Calculations on AlIn2ScN4 [R-3m] with PBEsol on HSE06 bands with spin–orbit coupling yield a spherically averaged electron mobility μn (300 K) of 271.6 cm² V⁻¹ s⁻¹, an electron mobility perpendicular to the c axis at room temperature of 261.4 cm² V⁻¹ s⁻¹ and a c-axis electron mobility at room temperature of 292.0 cm² V⁻¹ s⁻¹.
Calculations on Ag2MgGeS4 [P-42m] with PBEsol on HSE06 bands with spin–orbit coupling yield a spherically averaged electron mobility μn (300 K) of 220.0 cm² V⁻¹ s⁻¹, an electron mobility perpendicular to the c axis at room temperature of 199.3 cm² V⁻¹ s⁻¹, a c-axis electron mobility at room temperature of 261.5 cm² V⁻¹ s⁻¹, a 300 K hole mobility μp, avg. over crystal directions of 13.40 cm² V⁻¹ s⁻¹, a basal-plane hole mobility at room temperature of 17.59 cm² V⁻¹ s⁻¹ and a mobility of holes in the c direction at room temperature of 5.032 cm² V⁻¹ s⁻¹.
Calculations on SnGeSSe [R3m] (at 0.5 GPa) with PBEsol on HSE06 bands with spin–orbit coupling (remark: doubtful) yield a spherically averaged electron mobility μn (300 K) of 263.7 cm² V⁻¹ s⁻¹, an electron mobility perpendicular to the c axis at room temperature of 255.4 cm² V⁻¹ s⁻¹, a c-axis electron mobility at room temperature of 280.2 cm² V⁻¹ s⁻¹, a 300 K hole mobility μp, avg. over crystal directions of 116.6 cm² V⁻¹ s⁻¹, a basal-plane hole mobility at room temperature of 132.6 cm² V⁻¹ s⁻¹ and a mobility of holes in the c direction at room temperature of 84.63 cm² V⁻¹ s⁻¹.
With PBEsol on HSE06 bands with spin–orbit coupling, we obtain for GaIn3N4 [I-42m] (+2% biaxial strain in the (001) plane) a spherically averaged electron mobility μn (300 K) of 3984 cm² V⁻¹ s⁻¹, a mean mobility of electrons parallel to the strained plane at room temperature of 3952 cm² V⁻¹ s⁻¹, a mobility of electrons along the normal to the strained plane at room temperature of 4047 cm² V⁻¹ s⁻¹, a 300 K hole mobility μp, avg. over crystal directions of 82.82 cm² V⁻¹ s⁻¹, a mean in-plane hole mobility at room temperature (plane of strain) of 66.00 cm² V⁻¹ s⁻¹ and a hole mobility μh normal to the plane of strain at room temperature of 116.4 cm² V⁻¹ s⁻¹.
With PBEsol on HSE06 bands with spin–orbit coupling, we obtain for SnGeO4 [I-4m2] (-0.8% biaxial strain in the (001) plane) a spherically averaged electron mobility μn (300 K) of 278.3 cm² V⁻¹ s⁻¹, a mean mobility of electrons parallel to the strained plane at room temperature of 264.5 cm² V⁻¹ s⁻¹ and a mobility of electrons along the normal to the strained plane at room temperature of 306.0 cm² V⁻¹ s⁻¹.
With PBEsol on HSE06 bands with spin–orbit coupling, we obtain for BaGeS2 [Pm] a spherically averaged electron mobility μn (300 K) of 34.52 cm² V⁻¹ s⁻¹.
With PBEsol on HSE06 bands with spin–orbit coupling, we obtain for Y2ScInN4 [Cmmm] (remark: doubtful) a spherically averaged electron mobility μn (300 K) of 262.9 cm² V⁻¹ s⁻¹.
With PBEsol on HSE06 bands with spin–orbit coupling, we obtain for Mg3BN3 [P4/mmm] (+1.6% biaxial strain in the (001) plane) a spherically averaged electron mobility μn (300 K) of 161.4 cm² V⁻¹ s⁻¹, a mean mobility of electrons parallel to the strained plane at room temperature of 193.5 cm² V⁻¹ s⁻¹ and a mobility of electrons along the normal to the strained plane at room temperature of 97.38 cm² V⁻¹ s⁻¹.
Calculations on GeSi3 [Pmma] (+2% uniaxial strain along [100]) with PBEsol on HSE06 bands with spin–orbit coupling (remark: doubtful) yield a spherically averaged electron mobility μn (300 K) of 662.2 cm² V⁻¹ s⁻¹, an electron mobility parallel to the applied stress at room temperature of 1347 cm² V⁻¹ s⁻¹, an average μe perpendicular to the stress direction at room temperature of 320.0 cm² V⁻¹ s⁻¹, a 300 K hole mobility μp, avg. over crystal directions of 1699 cm² V⁻¹ s⁻¹, a hole mobility along the stress direction at room temperature of 1101 cm² V⁻¹ s⁻¹ and an average hole mobility perpendicular to the stress at room temperature of 1998 cm² V⁻¹ s⁻¹.
With PBEsol on HSE06 bands with spin–orbit coupling, we obtain for HfPbO4 [I-4m2] a spherically averaged electron mobility μn (300 K) of 119.6 cm² V⁻¹ s⁻¹, an electron mobility perpendicular to the c axis at room temperature of 127.2 cm² V⁻¹ s⁻¹ and a c-axis electron mobility at room temperature of 104.4 cm² V⁻¹ s⁻¹.
Calculations on GaSc2N3 [P-3m1] (+0.5% biaxial strain in the (0001) plane) with PBEsol on HSE06 bands with spin–orbit coupling yield a spherically averaged electron mobility μn (300 K) of 350.6 cm² V⁻¹ s⁻¹, a mean mobility of electrons parallel to the strained plane at room temperature of 356.1 cm² V⁻¹ s⁻¹, a mobility of electrons along the normal to the strained plane at room temperature of 339.7 cm² V⁻¹ s⁻¹, a 300 K hole mobility μp, avg. over crystal directions of 190.8 cm² V⁻¹ s⁻¹, a mean in-plane hole mobility at room temperature (plane of strain) of 78.19 cm² V⁻¹ s⁻¹ and a hole mobility μh normal to the plane of strain at room temperature of 416.1 cm² V⁻¹ s⁻¹.
In the lab, unstrained CdTe (F-43m) shows an electron mobility of 1050 cm²/(V s) (300 K, low field) and a hole mobility of 100 cm²/(V s) (maximum value). Calculations on CdTe (+0.5% uniaxial strain along [111]) with PBEsol on HSE06 bands with spin–orbit coupling yield a spherically averaged electron mobility μn (300 K) of 1207 cm² V⁻¹ s⁻¹, an electron mobility parallel to the applied stress at room temperature of 1209 cm² V⁻¹ s⁻¹, an average μe perpendicular to the stress direction at room temperature of 1205 cm² V⁻¹ s⁻¹, a 300 K hole mobility μp, avg. over crystal directions of 91.46 cm² V⁻¹ s⁻¹, a hole mobility along the stress direction at room temperature of 74.55 cm² V⁻¹ s⁻¹ and an average hole mobility perpendicular to the stress at room temperature of 99.91 cm² V⁻¹ s⁻¹.
Calculations on CdCa2O3 [Immm] with PBEsol on HSE06 bands with spin–orbit coupling yield a spherically averaged electron mobility μn (300 K) of 158.2 cm² V⁻¹ s⁻¹.
With PBEsol on HSE06 bands with spin–orbit coupling, we obtain for chalcopyrite BeSiN2 [I-42d] (-0.75% biaxial strain in the (100) plane) (remark: doubtful) a spherically averaged electron mobility μn (300 K) of 1439 cm² V⁻¹ s⁻¹ and a mean mobility of electrons parallel to the strained plane at room temperature of 1294 cm² V⁻¹ s⁻¹.
With PBEsol on HSE06 bands with spin–orbit coupling, we obtain for TiSi3C4 [Amm2] (+0.75% uniaxial strain along [010]) a spherically averaged electron mobility μn (300 K) of 639.5 cm² V⁻¹ s⁻¹ and an electron mobility parallel to the applied stress at room temperature of 486.6 cm² V⁻¹ s⁻¹.
With PBEsol on HSE06 bands with spin–orbit coupling, we obtain for SiGe [P-6m2] (at 6 GPa) a spherically averaged electron mobility μn (300 K) of 405.4 cm² V⁻¹ s⁻¹, an electron mobility perpendicular to the c axis at room temperature of 548.0 cm² V⁻¹ s⁻¹, a c-axis electron mobility at room temperature of 120.3 cm² V⁻¹ s⁻¹ and a mobility of holes in the c direction at room temperature of 2814 cm² V⁻¹ s⁻¹.
With PBEsol on HSE06 bands with spin–orbit coupling, we obtain for CdMgS2 [R3m] (-0.75% biaxial strain in the (0001) plane) a spherically averaged electron mobility μn (300 K) of 283.2 cm² V⁻¹ s⁻¹, a mean mobility of electrons parallel to the strained plane at room temperature of 282.8 cm² V⁻¹ s⁻¹, a mobility of electrons along the normal to the strained plane at room temperature of 284.0 cm² V⁻¹ s⁻¹, a 300 K hole mobility μp, avg. over crystal directions of 19.77 cm² V⁻¹ s⁻¹, a mean in-plane hole mobility at room temperature (plane of strain) of 26.89 cm² V⁻¹ s⁻¹ and a hole mobility μh normal to the plane of strain at room temperature of 5.533 cm² V⁻¹ s⁻¹.
With PBEsol on HSE06 bands with spin–orbit coupling, we obtain for Al2GaInN4 [Amm2] (-1% biaxial strain in the (001) plane) a spherically averaged electron mobility μn (300 K) of 1017 cm² V⁻¹ s⁻¹, a mean mobility of electrons parallel to the strained plane at room temperature of 1035 cm² V⁻¹ s⁻¹, a mobility of electrons along the normal to the strained plane at room temperature of 982.9 cm² V⁻¹ s⁻¹, a 300 K hole mobility μp, avg. over crystal directions of 72.07 cm² V⁻¹ s⁻¹, a mean in-plane hole mobility at room temperature (plane of strain) of 86.11 cm² V⁻¹ s⁻¹ and a hole mobility μh normal to the plane of strain at room temperature of 43.99 cm² V⁻¹ s⁻¹.
Calculations on SnPt2Zr2Si [R3m] with PBEsol on HSE06 bands with spin–orbit coupling yield a spherically averaged electron mobility μn (300 K) of 74.28 cm² V⁻¹ s⁻¹, an electron mobility perpendicular to the c axis at room temperature of 75.03 cm² V⁻¹ s⁻¹, a c-axis electron mobility at room temperature of 72.79 cm² V⁻¹ s⁻¹, a 300 K hole mobility μp, avg. over crystal directions of 125.6 cm² V⁻¹ s⁻¹, a basal-plane hole mobility at room temperature of 147.7 cm² V⁻¹ s⁻¹ and a mobility of holes in the c direction at room temperature of 81.44 cm² V⁻¹ s⁻¹.
Calculations on α-NaFeO2-type HfSrN2 [R-3m] with PBEsol on HSE06 bands with spin–orbit coupling (remark: doubtful) yield a spherically averaged electron mobility μn (300 K) of 306.1 cm² V⁻¹ s⁻¹, an electron mobility perpendicular to the c axis at room temperature of 308.9 cm² V⁻¹ s⁻¹, a c-axis electron mobility at room temperature of 300.5 cm² V⁻¹ s⁻¹, a 300 K hole mobility μp, avg. over crystal directions of 149.1 cm² V⁻¹ s⁻¹, a basal-plane hole mobility at room temperature of 184.6 cm² V⁻¹ s⁻¹ and a mobility of holes in the c direction at room temperature of 78.09 cm² V⁻¹ s⁻¹.
With PBEsol on HSE06 bands with spin–orbit coupling, we obtain for antifluorite Ca2Si a spherically averaged electron mobility μn (300 K) of 150.5 cm² V⁻¹ s⁻¹, an electron mobility parallel to the applied stress at room temperature of 150.5 cm² V⁻¹ s⁻¹ and an average μe perpendicular to the stress direction at room temperature of 150.5 cm² V⁻¹ s⁻¹.
With PBEsol on HSE06 bands with spin–orbit coupling, we obtain for GaInS2 [Cm] a spherically averaged electron mobility μn (300 K) of 166.2 cm² V⁻¹ s⁻¹.
With PBEsol on HSE06 bands with spin–orbit coupling, we obtain for ZnMg3O4 [C2/m] a spherically averaged electron mobility μn (300 K) of 234.2 cm² V⁻¹ s⁻¹.
In the lab, unstrained ZnLiP (F-43m) shows an electron mobility of 5.7 cm²/(V s) and a hole mobility of 25 cm²/(V s) (295 K, Hall mobility, van der Pauw Hall effect). Calculations on ZnLiP [F-43m] (-3% biaxial strain in the (111) plane) with PBEsol on HSE06 bands with spin–orbit coupling yield a spherically averaged electron mobility μn (300 K) of 274.2 cm² V⁻¹ s⁻¹, a mean mobility of electrons parallel to the strained plane at room temperature of 275.7 cm² V⁻¹ s⁻¹, a mobility of electrons along the normal to the strained plane at room temperature of 271.2 cm² V⁻¹ s⁻¹, a 300 K hole mobility μp, avg. over crystal directions of 199.7 cm² V⁻¹ s⁻¹, a mean in-plane hole mobility at room temperature (plane of strain) of 256.5 cm² V⁻¹ s⁻¹ and a hole mobility μh normal to the plane of strain at room temperature of 86.15 cm² V⁻¹ s⁻¹.